Simulation summary

Compound; Symmetry; Case; Theory; Remark; Result; experimental value
BaSeO4; I41/amd; on the lattice of SrSeO4; HSE06; -; calculated band gap 6.52 eV; -
Ba2Al3Ag; R-3m; -; HSE03+SOC; -; calculated band gap 0.00 eV; -
HfAuZn2; F-43m; -; PBEsol; -; phonon-limited resistivity at 300 K 27.2 μΩ cm; -
stannic oxide; Pnma; in the TiO2 lattice; PBEsol; -; static dielectric constant 9.1; unstrained SnO2 (cassiterite, P42/mnm): static permittivity = 14 (natural mineral, dielectric-liquid separation method)
ZrAuCuSn; Pmmm; -; HSEsol+SOC; -; calculated band gap 0.00 eV; -
Ga3Al2BAs6; P3m1; under biaxial strain of +0.8% in the (0001) plane; LDA; -; volume 21.1 Å³ per atom; -
Ba2MgInZn2Ga4; C222; under biaxial strain of -1.5% in the (001) plane; r2SCAN; doubtful; density of states within about 0.2 eV of the Fermi level 0.402 states/eV per atom; -
K2Na2MgZn3P4; Fmm2; +3% [100] uniaxial strain, lateral dimensions fixed; PBEsol+U; -; "energy relative to the unstrained cell 4.696 meV/atom; uniaxial stress, positive in tension 2.496 GPa"; -
WTaSi2C4; P3m1; -; SevenNet-0 (machine-learned potential); -; volume 12.0 Å³ per atom; -
Ga9NAs8; P31m; +2.4% biaxial strain in the (10-10) plane; GFN1-xTB (tight binding); -; volume 23.3 Å³ per atom; -
Pd3Si; Pm-3m; -; r2SCAN; -; formation energy -0.39 eV per atom; Pd3Si (Pnma): formation enthalpy = -252.3 kJ/mol, or -0.65373 eV/atom
rock salt indium monoselenide; Fm-3m; -; LDA; without LO-TO splitting; highest zone-center phonon 105 cm⁻¹; InSe (gamma (layered), R3m): highest zone-centre phonon = 227 cm⁻¹ (Raman)
Hf3ZrN4; Pmmm; -; r2SCAN; -; density of states within about 0.2 eV of the Fermi level 0.299 states/eV per atom; -
HfZrW2V4Ge4; I4mm; -; HSE06; -; density of states within about 0.4 eV of the Fermi level 0.381 states/eV per atom; -
Ga3AlPAs3; P3m1; -; LDA; doubtful: it includes the strain energy of another functional's geometry; formation energy -0.35 eV per atom; -
KTaO3; Pm-3m; +1.2% uniaxial strain along [001]; vdW-DF-C09; -; calculated smallest direct gap 2.686 eV; unstrained KTaO3 (Pm-3m): smallest direct gap = 4.15 eV (295 K, spectroscopic ellipsometry)